Calculated properties

Within RPBE, a (001) slab of tetragonal Nb₇BaO₉ (P4/mmm) (remark: on the BaO side of (001), with the saddle 0.54 eV below the gas) is found to have a barrier to splitting gaseous H2O in RPBE of 0.00 eV.
Within r2SCAN+rVV10, tetragonal PtNb₂Zr₂ (I4/mmm) is found to have a shear modulus of 53 GPa and a Young's modulus of 143 GPa.
Within B3LYP, La7Ag8GaO16 (Cm) is found to have a volume of 19.3 Å³/atom.
rhombohedral LuLaO₂ (R3̄m) was studied in r2SCAN+rVV10, where its elongation of the equilibrium shape equals 1.02, its flatness of the equilibrium shape equals 1, its share of the equilibrium shape on its main form of face equals 50 %, its mean surface energy of the equilibrium shape equals 1.342 J/m², its formation energy of a 5 nm particle equals -3.038 eV per atom and its sphericity of the equilibrium shape equals 0.92.
Within the study of a defect (r2SCAN, against HSE06's band edges, with one trapped carrier's self-interaction removed), Y-site Li (Li_Y) in monoclinic LaYO₄ (Cm) is found to have a defect's formation energy in mid-gap, under the growth that favours it of -0.49 eV.
Within r2SCAN+U, Sr2Fe2O5 (Fmmm) is found to have a volume of 13.7 Å³/atom. When Sr2Fe2O5 (Ima2) is measured, the volume is 13.57 Å³/atom (diffraction).
Within r2SCAN, Y5Ir2O12 (C2/m) is found to have a net moment of 0.00 μB/atom.
trigonal Hf₃Se₅ (P31m) was studied in HSE06, where its calculated band gap equals 0.00 eV.
Within r2SCAN, tetragonal Lu₂H₃ (P4₂/mcm) is found to have a shear modulus of 57 GPa and a Young's modulus of 140 GPa.
The (011) surface of ZnSO4·H2O (C2/c) was studied in band alignment in G0W0 (on r2SCAN's bands), where its ionisation energy by G0W0 equals 10.07 eV and its electron affinity by G0W0 at the most stable face equals 1.89 eV.
Within r2SCAN, a (001) slab of orthorhombic Y₂LaGe₄ (Immm) is found to have a work function of 2.27 eV.
Within PBEsol, monoclinic Nb6C5 (C2/m) is found to have an energy of formation of -0.69 eV/atom.